{"formula": "RbLi2CrO4", "sg": "No. 121", "case": "spins antiparallel between neighbouring (101) planes", "xc": "LDA+U", "largest spin moment on one atom [μB]": 1.016}
{"formula": "FeS6F2", "sg": "No. 2", "case": "moments aligned ferromagnetically", "xc": "MS0", "largest spin moment on one atom [μB]": 3.615}
{"formula": "Mg4VO5", "sg": "No. 87", "case": "magnetic ordering: UUD", "xc": "WC+U", "largest spin moment on one atom [μB]": 2.458, "energy relative to the parallel start [meV per V atom]": -27.33}
{"formula": "C10H24N2NiO6", "sg": "No. 5", "case": "at p = 2 GPa", "xc": "vdW-DF-cx", "largest spin moment on one atom [μB]": 1.565}
{"formula": "Cd2FeHgTe4", "sg": "No. 25", "xc": "PBEsol", "largest spin moment on one atom [μB]": 3.064}
{"formula": "SrPbLa2CoTe2O12", "sg": "No. 146", "xc": "HSE06", "remark": "doubtful: two programs disagree under PBEsol", "largest spin moment on one atom [μB]": 2.709}
{"formula": "CuFeBr2I2", "sg": "No. 5", "xc": "r2SCAN+rVV10", "largest spin moment on one atom [μB]": 3.736}
{"formula": "Cu2MnSiSSe3", "sg": "No. 8", "case": "keeping the Cu2CdSiSSe3 lattice", "xc": "TASK", "largest spin moment on one atom [μB]": 4.530}
{"formula": "Ag3MnF7", "sg": "No. 8", "xc": "LDA", "largest spin moment on one atom [μB]": 2.855}
{"formula": "Rb5RhTeO2", "sg": "No. 123", "xc": "HSE06", "largest spin moment on one atom [μB]": 1.465}
{"formula": "CoOF", "sg": "P41212", "case": "spins parallel", "xc": "HSE06", "largest spin moment on one atom [μB]": 1.735}
{"formula": "VNb2Pt2S10", "sg": "P-3m1", "xc": "HSE06+D3(BJ)", "largest spin moment on one atom [μB]": 1.239}
{"formula": "Pb4MnSe4Te", "sg": "I-4", "xc": "HSE06", "largest spin moment on one atom [μB]": 4.546}
{"formula": "GdSH", "sg": "P-6m2", "xc": "HSE06", "largest spin moment on one atom [μB]": 6.868}
{"formula": "Ca2OsBiO6", "sg": "No. 148", "xc": "HSE12", "largest spin moment on one atom [μB]": 2.265}
{"formula": "CsNaMnH6", "sg": "No. 216", "xc": "rSCAN", "largest spin moment on one atom [μB]": 3.060}
{"formula": "Ca5CrSe6", "sg": "No. 12", "xc": "r²SCAN", "largest spin moment on one atom [μB]": 3.815}
{"formula": "BaRhSO6", "sg": "No. 149", "case": "+2.25% shear deformation between [0001] and [11-20]", "xc": "HSEsol", "largest spin moment on one atom [μB]": 0.633}
{"formula": "Ba3Mn2O3S4", "sg": "No. 173", "case": "keeping the Ba3V2O3S4 lattice", "xc": "HSE06", "largest spin moment on one atom [μB]": 4.107}
{"formula": "manganous bromide (MnBr2)", "sg": "No. 12", "xc": "PBEsol+SOC", "largest spin moment on one atom [μB]": 4.382, "largest orbital moment on one atom, in size [μB]": 0.013, "experimental value": "MnBr2 (CdI2 type, P-3m1): ordered moment 5 μB (for Mn)"}
{"formula": "oxygen (O)", "sg": "No. 92", "case": "at p = 2 GPa", "xc": "LC-ωPBE", "largest spin moment on one atom [μB]": 0.825}
{"formula": "monoclinic sodium nickel dioxide", "case": "under biaxial strain of -1.5% in the (001) plane", "xc": "r2SCAN+rVV10", "largest spin moment on one atom [μB]": 0.836, "experimental value": "unstrained NaNiO2 (monoclinic Jahn-Teller distorted layered structure, C2/m): ordered moment 1 μB (powder, for Ni, neutron diffraction)"}
{"formula": "Zr2FePd", "sg": "No. 123", "case": "spiral order, spins rotating in 120° steps", "xc": "LDA", "remark": "doubtful", "largest spin moment on one atom [μB]": 0.000, "energy relative to the parallel start [meV per Fe atom]": 15.42}
{"formula": "SrRuTeO6", "sg": "No. 149", "xc": "PBEsol", "largest spin moment on one atom [μB]": 1.447}